Fe₂InSi (P4/mmm, no. 123), spin-unpolarized; vdW-DF-cx; density of states within about 0.4 eV of the Fermi level 1.183 states/eV per atom
LiAg2VS3Se (Cm); DFT-r2SCAN (remark: without LO-TO splitting); highest zone-center phonon 459 cm⁻¹
B2 CoFe, -0.8% axial strain in the [001] direction; PBEsol+SOC; magnetic moment 2.23 μB per atom; vs experimental value: unstrained CoFe (Pm-3m): saturation moment per atom 2.5 μB (0 K)
Ta6WMo (Cmmm); PBEsol+DMFT; calculated band gap 0.00 eV
NpIn3 (Pm-3m); DFT-r2SCAN; largest spin moment on one atom 3.898 μB; vs experimental value: ordered moment 1.5 μB (for Np, 4 K, Mössbauer spectroscopy)
Sc₈MnCu₂ (C2/m, no. 12); DFT-PBEsol; calculated band gap 0.00 eV
HgMgSeTe (R3m, no. 160); PET-OMat-S (machine-learned potential); lowest optical phonon at the zone centre (negative if imaginary) 24.34 cm⁻¹
TiSi (titanium monosilicide) (Cmmm, no. 65), +1.5% axial strain in the [001] direction; WC; density of states within about 0.2 eV of the Fermi level 0.546 states/eV per atom; mean Fermi velocity 4.288 10⁵ m/s
ZrMoSi (I4/mmm, no. 139); DFT-r2SCAN; density of states within about 0.2 eV of the Fermi level 0.487 states/eV per atom; energy relative to the Pnma structure 82.93 meV/atom
FeCoPd₄ (P2₁/m, no. 11); DFT-r2SCAN; density of states within about 0.4 eV of the Fermi level 0.721 states/eV per atom; spin polarisation near the Fermi level -55.39 %; largest spin moment on one atom 3.480 μB
AuZn₂Sn (P4/mmm, no. 123); DFT-HSE06; density of states within about 0.2 eV of the Fermi level 0.285 states/eV per atom; mean Fermi velocity 13.53 10⁵ m/s
Cs3TaO2S2 (Imm2); vdW-DF3-opt1; electron effective mass 0.55 electron masses
Zr₅Si₄ (R3̄m, no. 166); DFT-r2SCAN; formation energy -0.63 eV per atom; vs experimental value: Zr5Si4 (P41212): formation enthalpy -195.3 kcal/mol (298 K)
scheelite-type barium tungstate (I4₁/a, no. 88); DFT-r2SCAN; formation energy -2.88 eV per atom; vs experimental value: formation enthalpy -402 kcal/mol (298 K)
CH₈N₄O₄S (P1̄, no. 2), at a pressure of 2 GPa; rVV10 (remark: doubtful); hole mass (harmonic mean over directions) 8.206 m_e
Cu₄Ag₂Al₉ (C2, no. 5); EAM (force field); volume 15.5 Å³ per atom
Tl₂ZnF₄ (I4/mmm, no. 139); DFT-r2SCAN; electron effective mass 0.46 electron masses
V₃Mn₄Ga (R3̄m, no. 166), cell parameters taken from V₃Mn₄Si; DFT-r2SCAN (remark: doubtful); density of states within about 0.2 eV of the Fermi level 0.483 states/eV per atom; spin polarisation near the Fermi level -29.17 %; largest spin moment on one atom 1.956 μB
NbW2Ge2Si4 (Fmm2); HSE12+SOC; calculated band gap 0.00 eV
Ba₂GaTaO₆ (Fm3̄m, no. 225); DFT-r2SCAN; volume 13.1 Å³ per atom
CoPt₅ (P4/mmm, no. 123); DFT-r2SCAN (remark: doubtful); formation energy -0.07 eV per atom
Hf2V6SiGe3 (C2); OFR2 (remark: doubtful); extinction coefficient at 589 nm 3.359
SnGe₂S₄Te₂ (Cm, no. 8); DFT (LDA) (remark: doubtful: it includes the strain energy of another functional's geometry); formation energy -0.22 eV per atom
SbIn3S6 (P21/m); DFT-PBEsol; calculated smallest direct gap 1.474 eV